First-principles data

formula, space group, case, method, remark, result, experiment
Sc2GeSiO7, "Cm, No. 8", +1.6% biaxial strain in the (001) plane, DFT (PBEsol), -, longest distance from Si to its first shell of neighbours 1.658 Å; strain normal to the (001) plane -1.646 %, -
NiAs-type CrSb, P63/mmc, at 7.5 GPa, DFT-LDA, -, volume 17.4 Å³ per atom, CrSb (P63/mmc) at ambient pressure: volume 19.88 Å³/atom (diffraction)
SiGe, Imm2, "-2.25% biaxial strain in the (100) plane, other dimensions held", DFT (PBEsol), -, "energy relative to the unstrained cell 14.72 meV/atom; mean in-plane stress, positive in tension -5.055 GPa", -
ordered Ga0.75Al0.25P, "P3m1, No. 156", on the lattice of Ga3AlAs4, GLLB-SC, -, hole mass (harmonic mean over directions) 0.276 m_e, -
thorium indium hydride Th2InH4, "I4/mcm, No. 140", -, MACE-MPA-0 (machine-learned potential), -, shear modulus (Hill average) 55.89 GPa; Young's modulus (Hill average) 141.4 GPa; elastic constant C11 162.1 GPa; elastic constant C12 62.68 GPa; elastic constant C13 64.81 GPa; elastic constant C33 198.8 GPa, -
hafnium zirconium nitride HfZrN, "Cmmm, No. 65", -1% uniaxial strain along [010], vdW-DF-cx, -, "density of states within about 0.2 eV of the Fermi level 0.466 states/eV per atom; energy relative to the unstrained cell 1.543 meV/atom; uniaxial stress, positive in tension -3.184 GPa", -
Ga3PAs2, P3m1, "-3% uniaxial strain along [1-100], other dimensions held", DFT (PBEsol), -, "hole mass (harmonic mean over directions) 0.154 m_e; energy relative to the unstrained cell 9.345 meV/atom; uniaxial stress, positive in tension -4.489 GPa", -
ordered Sc0.6In0.2Al0.2N, "Imm2, No. 44", +0.75% biaxial strain in the (001) plane, PET-OMat-S (machine-learned potential), -, volume 11.4 Å³ per atom, -
hafnium sulfide HfS2, "P-3m1, No. 164", on the lattice of HfSe2, PBE+D3(BJ), -, shear modulus (Hill average) 18.11 GPa; Young's modulus (Hill average) 40.68 GPa; elastic constant C11 114.7 GPa; elastic constant C12 13.83 GPa; elastic constant C13 -2.32 GPa, -
fcc Pt, -, -, EAM (force field), -, longitudinal speed of sound in a polycrystal 4.111 km/s; transverse speed of sound in a polycrystal 1.700 km/s; elastic Debye temperature 231.9 K, "longitudinal speed of sound 4.08 km/s (ultrasonic), transverse speed of sound 1.67 km/s (polycrystal, 293 K), Debye temperature 226 K (from elastic constants, derived from measured sound speeds)"
GeSnSe4, -, sheet, r2SCAN meta-GGA, -, ionization energy 6.13 eV, -
intermetallic AlSn, "R-3m, No. 166", -, PBE+D3(BJ), -, density of states within about 0.2 eV of the Fermi level 0.476 states/eV per atom; mean Fermi velocity 14.12 10⁵ m/s; energy relative to the C2/m structure 53.19 meV/atom, -
Ga7P4As3, "R3, No. 146", -0.5% biaxial strain in the (0001) plane, PET-MAD-S 1.6 (machine-learned potential), -, "energy relative to the unstrained cell 0.516 meV/atom; mean in-plane stress, positive in tension -0.812 GPa", -
MnS2, Pa-3, no spin, DFT (PBEsol), -, volume 13.3 Å³ per atom, -
ordered Rb0.4K0.6Cl, "C2/m, No. 12", -1.2% biaxial strain in the (010) plane, WC, -, calculated band gap 5.22 eV, -
intermetallic Fe2Au3Ni3, "Pmmm, No. 47", -, DFT (PBEsol), -, volume 13.3 Å³ per atom, -
cadmium manganese telluride CdMn3Te4, "P-3m1, No. 164", +3% uniaxial strain along [11-20], DFT (PBE), not the ground state, lattice constant a 4.241 Å; lattice constant c 12.56 Å; density 6.559 g/cm³; mean distance to the nearest neighbour 2.869 Å; shortest distance from Mn to its first shell of neighbours 2.829 Å; longest distance from Mn to its first shell of neighbours 2.936 Å, -
Hf2ZrS4Se2, "P3m1, No. 156", +0.5% biaxial strain in the (0001) plane, PBE0, -, calculated smallest direct gap 2.737 eV, -
W2TeO9, P4/mmm, +1% biaxial strain in the (001) plane, r2SCAN meta-GGA, -, volume 13.9 Å³ per atom, -
intermetallic TiCu, "R-3m, No. 166", -, SevenNet-l3i5 (machine-learned potential), -, volume 14.9 Å³ per atom, TiCu (P4/mmm): volume 14.08 Å³/atom (diffraction)
ordered ScTa0.5Nb0.5O4, "P2, No. 3", -, r2SCAN meta-GGA, -, lattice constant a 4.821 Å; lattice constant b 5.699 Å; lattice constant c 5.114 Å; density 5.812 g/cm³; mean distance to the nearest neighbour 1.951 Å; β of the conventional cell 91.29 °, -
ordered Mg0.5Zn0.5Se, "P3m1, No. 156", -, DFT (PBEsol), -, bulk modulus 55 GPa, -
intermetallic KAu5, "P6/mmm, No. 191", -, DFT (PBEsol), -, density of states at the Fermi level 0.241 states/eV per atom, -
ordered In0.4Ga0.4Al0.2As, "C2, No. 5", -, PBEsol+D3(BJ), doubtful: the gap is so narrow that the bands may be inverted, electron effective mass 0.02 electron masses, -
bismuth chromium aluminum oxide Bi4CrAl7O18, "P2, No. 3", -, PBE+U, -, volume 12.5 Å³ per atom, -
TlCrO3, Pnma, -, PBE+U, -, largest spin moment on one atom 2.920 μB, "ordered moment 2.46 μB (for Cr, 1.5 K, neutron powder diffraction)"
lutetium silver sulfide LuAgS2, "I41/amd, No. 141", -, r2SCAN meta-GGA, -, electron effective mass 0.29 electron masses, -
AuHg3, Pm-3m, -, PET-OMAD-S (machine-learned potential), -, volume 20.4 Å³ per atom, -
Zr3HfO8, Amm2, -, DFT (PBE), doubtful, hole mass (harmonic mean over directions) 1.592 m_e, -
lanthanum titanium ruthenium oxide LaTi2RuO6, "Cm, No. 8", -, DFT (PBE), -, magnetic moment 0.30 μB per atom, -
ordered Sn0.25Ge0.25Si0.5O2, "Pm, No. 6", -, DFT (PBEsol), -, hole mass (harmonic mean over directions) 1.371 m_e, -
silver antimonide Ag3Sb, "Pmm2, No. 25", "+1.5% biaxial strain in the (001) plane, other dimensions held", PET-OMAD-S (machine-learned potential), -, "energy relative to the unstrained cell 4.724 meV/atom; mean in-plane stress, positive in tension 2.559 GPa", -